{"compound": "W₃Ti₂NbN₆", "space_group": "P3m1, #156", "system": "under an applied pressure of 10 GPa", "method": "MACE-MPA-0 (machine-learned potential)", "volume per atom [Å3/atom]": 9.9}
{"compound": "HfGeO₄", "space_group": "I4₁/a, #88", "method": "MACE-MPA-0+D3(BJ) (machine-learned potential)", "volume per atom [Å3/atom]": 10.4, "observed": "volume = 10.34 Å³/atom (diffraction)"}
{"compound": "Pt₂Mn₅Re", "space_group": "P4/mmm, #123", "system": "biaxially strained by +3% in the (001) plane", "method": "PBE", "volume per atom [Å3/atom]": 13.7}
{"compound": "AlIn₃N₄", "space_group": "Pm, #6", "system": "+1% strain applied along the [100] axis", "method": "r2SCAN", "volume per atom [Å3/atom]": 14.3}